Simulation summary

When cubic barium zirconium oxide (space group Pm-3m) (uniaxially strained by -0.8% along [110]) is calculated with rigid-ion Morse (force field), the volume is 15 Å³ per atom. In experiments on unstrained BaZrO3 (Pm-3m), the volume is 14.73 Å³/atom (diffraction).

When In₆N₅P (space group P3m1) is calculated with PET-OMAD-S (machine-learned potential), the volume is 17 Å³ per atom.

We ran DFT (PBEsol) on Hf₃ZrO₈ (space group Amm2) and found that its volume is 11 Å³ per atom.

We ran DFT (PBE) on PdNiSi₂ (space group Pmc2₁) (-3% (100) biaxial strain) and found that its volume is 13 Å³ per atom.

When Cd₂Zn₃SeTe₄ (space group R3m) (uniaxially strained by -1.6% along [1-100]) is calculated with MACE-MPA-0 (machine-learned potential), the volume is 31 Å³ per atom.

We ran MACE-MPA-0+D3(BJ) (machine-learned potential) on Si₂CO₂ (space group I-4m2) (remark: doubtful: it relaxed to a cell whose proportions differ from the given one's by over 8%) and found that its volume is 12 Å³ per atom.

When Al₃Mn (space group Pm-3m) is calculated with DFT (PBEsol), the volume is 14 Å³ per atom.

When Li₃Hg₂SbO₆ (space group C2/m) is calculated with AM05, the volume is 12 Å³ per atom.

We ran GFN1-xTB (tight binding) on 4H-carborundum (-2.4% (0001) biaxial strain) and found that its volume is 11 Å³ per atom. Experiment gives unstrained SiC (R3m) a volume of 10.33 Å³/atom (diffraction).

We ran PET-OMat-S (machine-learned potential) on Cs4RhCuC4 (space group P-3m1) (+3% biaxial strain in the (11-20) plane) and found that its volume is 30 Å³ per atom.

When AlNbO4 (space group Imm2) (+1% biaxial strain in the (001) plane) is calculated with DFT (PBE), the volume is 17 Å³ per atom.

When BaSrZr₂S₆ (space group P-6m2) (external pressure of 0.5 GPa) is calculated with PET-MAD-S 1.6 (machine-learned potential), the volume is 25 Å³ per atom.

We ran PET-OMat-S+D3(BJ) (machine-learned potential) on Cu₂ScAlO₄ (space group C2/m) (uniaxially strained by -0.5% along [010]) and found that its volume is 11 Å³ per atom.

When MoReS4 (space group Cm) is calculated with optB88-vdW, the volume is 18 Å³ per atom.

We ran DFT-LDA on cubic BaTiO3 (space group Pm-3m) (+3% uniaxial strain along [111]) and found that its volume is 12 Å³ per atom. In experiments on unstrained BaTiO3 (Pm-3m), the volume is 12.89 Å³/atom (diffraction).

We ran SevenNet-0 (machine-learned potential) on hcp cobalt metal (space group P6₃/mmc) (external pressure of 6 GPa) and found that its volume is 10 Å³ per atom. In the lab, Co (P63/mmc) at ambient pressure shows a volume of 11.08 Å³/atom (diffraction).